* BaMgZn2 in R3m, +1% uniaxial strain along [0001]: DFT-PBEsol V/N 26.6 A^3/atom
* Ca₂MnS₃ in #164: DFT-HSE06 (remark: not the ground state) electron band mass 0.41 m_e
* Mo₃S₈V in #187, (0001) biaxial strain, ε = +1.5%: DFT-PBEsol DOS near E_F (about ±0.4 eV) 0.172 states/eV per atom, near-E_F spin polarization -18.51 %, maximum site-projected spin moment 0.625 Bohr magnetons
* CdPbS₄Tl₂ in #125: DFT-r2SCAN crystallographic density D_x 6.718 g/cm^3, mean distance to the closest neighbouring atom 2.750 Å, lattice parameter a 7.865 Å, c 6.846 Å
* BCu₂InSe₄ in #40: WC calculated band gap 0.00 eV
* Pb3Zn2Sn3S8 in Cm, on the lattice of Pb3Cd2Sn3S8: DFT-PBEsol calculated E_g^dir 0.549 eV
* Co₃Fe in #59, at 5 GPa: MEAM (force field) V/N 11.1 A^3/atom
* C₄Nb₂TiW in #156: DFT (LDA) calculated band gap 0.00 eV
* FeGaIn in #47, antiferromagnetic order between adjacent (100) planes: DFT-PBEsol DOS near E_F (about ±0.4 eV) 0.794 states/eV per atom, maximum site-projected spin moment 0.000 Bohr magnetons, energy relative to the ferromagnetically initialized state -0.03 meV per Fe atom
* N₂Ta₂TiW in #11: SevenNet-0 (machine-learned potential) V/N 12.7 A^3/atom
* AuCr₂Se₄ in #227: PET-OMat-S (machine-learned potential) min. optical phonon freq. at Γ (imag. as negative) 64.76 cm-1
* Cr₆GaGe in #200, (001) biaxial strain, ε = +2.4%: DFT-PBEsol V/N 12.1 A^3/atom
* α-N₄Si₃ in #159: MACE-MPA-0 (machine-learned potential) V/N 10.6 A^3/atom; vs measured: volume 10.49 Å³/atom (diffraction)
* Se₅V₂ in #59: rev-vdW-DF2 V/N 28.3 A^3/atom
* Ge₇Si in #115, uniaxial [001] strain of +3%: AM05 V/N 23.1 A^3/atom
* C14H4S12 in P-1, +2.4% biaxial strain in the (010) plane: r2SCAN+D3(BJ) lattice parameter a 6.291 Å, length of lattice vector b 6.321 Å, c 12.62 Å, crystallographic density D_x 1.971 g/cm^3, mean distance to the closest neighbouring atom 1.439 Å, d_min(H–first shell) 1.084 Å